formula & symmetry & system & functional & calculated lowest direct bandgap [eV] & measured \\
\hline
CsGeO$_6$Cl & P312 & - & MS2 & 2.901 & - \\
Pb2SeTe & Pmn21 & - & r²SCAN+rVV10 & 0.734 & PbSe0.5Te0.5 (alloy, Fm-3m): band gap = 0.3 eV (300 K, optical gap) \\
PtSeO$_4$ & Cmcm & - & HSE06 & 1.597 & - \\
pseudowollastonite-type strontium metasilicate & - & -1.5% biaxial strain parallel to (010) & PBEsol & 4.735 & - \\